Calculated properties

Q: What does r2SCAN meta-GGA give for NbRuSi in Pnma?
A: The shear modulus μ is 107 GPa, the elastic modulus is 280 GPa, the transverse contraction ratio is 0.31, the theoretical density is 8.34 g/cm3, the hydrostatic bulk modulus is 241 GPa and the universal elastic anisotropy index is 0.24.

Task: estimate the r2SCAN meta-GGA result for La2O2Te in P63/mmc.
Answer: shear modulus μ 45.3 GPa, elastic modulus 116 GPa, transverse contraction ratio 0.28, theoretical density 6.39 g/cm3, hydrostatic bulk modulus 85.8 GPa and universal elastic anisotropy index 0.18

Task: estimate the r2SCAN meta-GGA result for SrCu2(SeO3)2Cl2 in P21, #4.
Answer: shear modulus μ 24.2 GPa, elastic modulus 61.8 GPa, transverse contraction ratio 0.28, theoretical density 4.30 g/cm3, hydrostatic bulk modulus 45.7 GPa and universal elastic anisotropy index 0.75

Q: What does r2SCAN+U give for Bi2MnF8 in C2/m, #12?
A: The shear modulus μ is 29.0 GPa, the elastic modulus is 79.5 GPa, the transverse contraction ratio is 0.37, the theoretical density is 7.70 g/cm3, the hydrostatic bulk modulus is 94.0 GPa and the universal elastic anisotropy index is 2.2.

Q: What does r2SCAN meta-GGA give for TiRhPdAu in Pmmm, #47?
A: The shear modulus μ is 98.2 GPa, the elastic modulus is 255 GPa, the transverse contraction ratio is 0.30, the theoretical density is 12.5 g/cm3, the hydrostatic bulk modulus is 209 GPa and the universal elastic anisotropy index is 0.48.

Task: estimate the r2SCAN meta-GGA result for Cu2Si2AsP3 in C2.
Answer: shear modulus μ 23.9 GPa, elastic modulus 66.3 GPa, transverse contraction ratio 0.38, theoretical density 3.99 g/cm3, hydrostatic bulk modulus 92.9 GPa and universal elastic anisotropy index 3.0

Q: What does r2SCAN meta-GGA give for YCoIn2 in Cmcm, #63?
A: The shear modulus μ is 36.0 GPa, the elastic modulus is 93.3 GPa, the transverse contraction ratio is 0.30, the theoretical density is 7.41 g/cm3, the hydrostatic bulk modulus is 75.3 GPa and the universal elastic anisotropy index is 3.1.

Q: What does r2SCAN meta-GGA give for BaCa2Zn2 in Cmmm, #65?
A: The shear modulus μ is 11.4 GPa, the elastic modulus is 29.3 GPa, the transverse contraction ratio is 0.28, the theoretical density is 3.45 g/cm3, the hydrostatic bulk modulus is 21.5 GPa and the universal elastic anisotropy index is 1.5.

Q: What does r2SCAN+rVV10 give for CsCuAs in C2/m, #12?
A: The shear modulus μ is 12.3 GPa, the elastic modulus is 31.8 GPa, the transverse contraction ratio is 0.29, the theoretical density is 4.95 g/cm3, the hydrostatic bulk modulus is 23.7 GPa and the universal elastic anisotropy index is 3.1.

Q: What does r2SCAN+rVV10 give for ZnIn2SeS3 in P2/m, #10?
A: The shear modulus μ is 20.6 GPa, the elastic modulus is 53.5 GPa, the transverse contraction ratio is 0.30, the theoretical density is 4.70 g/cm3, the hydrostatic bulk modulus is 40.8 GPa and the universal elastic anisotropy index is 1.2.

Q: What does r2SCAN meta-GGA give for MgZrPtCu in F-43m, #216?
A: The shear modulus μ is 44.8 GPa, the elastic modulus is 121 GPa, the transverse contraction ratio is 0.35, the theoretical density is 9.30 g/cm3, the hydrostatic bulk modulus is 136 GPa and the universal elastic anisotropy index is 0.58.

Q: What does r2SCAN+U give for CaMgMnF6 in P-31c?
A: The shear modulus μ is 36.7 GPa, the elastic modulus is 96.1 GPa, the transverse contraction ratio is 0.31, the theoretical density is 3.38 g/cm3, the hydrostatic bulk modulus is 78.5 GPa and the universal elastic anisotropy index is 0.77.

Task: estimate the r2SCAN meta-GGA result for YNb3S6 in P63/mcm, #193.
Answer: shear modulus μ 58.4 GPa, elastic modulus 145 GPa, transverse contraction ratio 0.24, theoretical density 4.60 g/cm3, hydrostatic bulk modulus 91.4 GPa and universal elastic anisotropy index 0.11

Q: What does r2SCAN+U give for BaMn4O8 in I4/m, #87?
A: The shear modulus μ is 59.2 GPa, the elastic modulus is 159 GPa, the transverse contraction ratio is 0.34, the theoretical density is 5.60 g/cm3, the hydrostatic bulk modulus is 166 GPa and the universal elastic anisotropy index is 2.1.
Measurements on BaMn4O8 (hollandite) find a density of 4.9 g/cm³.

Task: estimate the r2SCAN+rVV10 result for C10H13NO2S in P-1, #2.
Answer: shear modulus μ 5.1 GPa, elastic modulus 13.2 GPa, transverse contraction ratio 0.29, theoretical density 1.40 g/cm3, hydrostatic bulk modulus 10.1 GPa and universal elastic anisotropy index 3.3

Q: What does r2SCAN meta-GGA give for Ca2NiAl3 in P63/mmc, #194?
A: The shear modulus μ is 47.1 GPa, the elastic modulus is 115 GPa, the transverse contraction ratio is 0.22, the theoretical density is 3.14 g/cm3, the hydrostatic bulk modulus is 68.9 GPa and the universal elastic anisotropy index is 0.04.

Q: What does r2SCAN meta-GGA give for Ba2(TeO2)(TeO3) in Pm, #6?
A: The shear modulus μ is 18.5 GPa, the elastic modulus is 48.8 GPa, the transverse contraction ratio is 0.32, the theoretical density is 5.43 g/cm3, the hydrostatic bulk modulus is 43.7 GPa and the universal elastic anisotropy index is 0.73.

Task: estimate the r2SCAN+U result for CrTaO4 in P21/c.
Answer: shear modulus μ 115 GPa, elastic modulus 295 GPa, transverse contraction ratio 0.29, theoretical density 7.51 g/cm3, hydrostatic bulk modulus 230 GPa and universal elastic anisotropy index 1.6
In the lab, CrTaO4 (alloy, P42/mnm) shows a shear modulus of 107 GPa, a Young's modulus of 268 GPa and a bulk modulus of 181 GPa.

Task: estimate the r2SCAN meta-GGA result for ordered SrHf0.5Zr0.5As2 in P2/m, #10.
Answer: shear modulus μ 49.3 GPa, elastic modulus 121 GPa, transverse contraction ratio 0.23, theoretical density 6.23 g/cm3, hydrostatic bulk modulus 73.6 GPa and universal elastic anisotropy index 0.74

Task: estimate the r2SCAN meta-GGA result for BaSc2O4 in Fd-3m, #227.
Answer: shear modulus μ 32.7 GPa, elastic modulus 90.6 GPa, transverse contraction ratio 0.38, theoretical density 4.59 g/cm3, hydrostatic bulk modulus 130 GPa and universal elastic anisotropy index 1.9

Q: What does r2SCAN meta-GGA give for Ba6Ag2In in Immm?
A: The shear modulus μ is 9.3 GPa, the elastic modulus is 23.2 GPa, the transverse contraction ratio is 0.25, the theoretical density is 4.79 g/cm3, the hydrostatic bulk modulus is 15.3 GPa and the universal elastic anisotropy index is 0.09.

Q: What does r2SCAN meta-GGA give for Y4Co3Cu in Pmm2, #25?
A: The shear modulus μ is 24.9 GPa, the elastic modulus is 66.6 GPa, the transverse contraction ratio is 0.34, the theoretical density is 5.87 g/cm3, the hydrostatic bulk modulus is 67.0 GPa and the universal elastic anisotropy index is 0.37.

Task: estimate the r2SCAN+U result for NiAlCrO4 in P4122, #91.
Answer: shear modulus μ 103 GPa, elastic modulus 268 GPa, transverse contraction ratio 0.30, theoretical density 4.92 g/cm3, hydrostatic bulk modulus 221 GPa and universal elastic anisotropy index 0.05

Q: What does r2SCAN meta-GGA give for pentatitanium trisilicide (Ti5Si3) in I4/mcm, #140?
A: The shear modulus μ is 92.2 GPa, the elastic modulus is 227 GPa, the transverse contraction ratio is 0.23, the theoretical density is 4.37 g/cm3, the hydrostatic bulk modulus is 139 GPa and the universal elastic anisotropy index is 0.31.
In the lab, Ti5Si3 (P63/mcm) shows a shear modulus of 96 GPa (single crystal, Hill average of elastic constants measured by resonance), a Young's modulus of 234 GPa (single crystal, Hill average of elastic constants measured by resonance) and a bulk modulus of 140 GPa (single crystal, Hill average of elastic constants measured by resonance). In the lab, Ti5Si3 (hexagonal D88 (Mn5Si3 type), P63/mcm) shows a Poisson's ratio of 0.22 (single crystal, derived from measured single-crystal elastic constants). In the lab, Ti5Si3 (hexagonal, P63/mcm) shows a density of 4.32 g/cm³ (theoretical density).